DFT results

Within SCAN, TeCl$_{4}$ [C2/c, #15] is found to have a lattice constant a of 17.035 Å, a lattice constant b of 10.636 Å, a lattice constant c of 15.253 Å and a cell angle β of 116.50 degrees.
Within PBE+D3, cubic CoSe$_{2}$ is found to have a lattice constant a of 5.772 Å. When CoSe2 (Pa-3) is measured, a = 5.859 Å.
hexagonal close-packed Ti was studied in HSEsol, where its lattice constant a equals 2.901 Å and its lattice constant c equals 4.588 Å. Measurements on it find a = 2.951, c = 4.684 Å (α).
Within r²SCAN+D3, CdCl2-type NiI$_{2}$ is found to have a lattice constant a of 3.932 Å and a lattice constant c of 19.763 Å. As measured, NiI2 (R-3m) has a = 3.895, c = 19.63 Å (CdCl2 type, X-ray diffraction).
BaMn$_{2}$Sb$_{2}$ [I4/mmm, #139] was studied in SCAN, where its lattice constant a equals 4.409 Å and its lattice constant c equals 14.197 Å. In experiments on it, a = 4.418, c = 14.4 Å (powder, Guinier X-ray diffraction).
Within revTPSS, PbSiO3 [P2/c] is found to have a lattice constant a of 11.259 Å, a lattice constant b of 7.066 Å, a lattice constant c of 13.044 Å and a cell angle β of 119.64 degrees. In experiments on it, a = 11.195, b = 7.037 Å (single crystal, single-crystal X-ray diffraction, on the paper's own axes).
wurtz-stannite Cu$_{2}$ZnSiS$_{4}$ was studied in vdW-DF2, where its lattice constant a equals 7.569 Å, its lattice constant b equals 6.670 Å and its lattice constant c equals 6.343 Å. Experiment gives it a = 7.437, b = 6.4, c = 6.139 Å (296 K, diffraction, on the paper's own axes).
Within PBEsol, RbPSe$_{6}$ [Pca2$_{1}$, #29] is found to have a lattice constant a of 11.870 Å, a lattice constant b of 6.769 Å and a lattice constant c of 11.206 Å. When it is measured, a = 11.776, b = 6.858, c = 11.46 Å (293 K, diffraction, on the paper's own axes).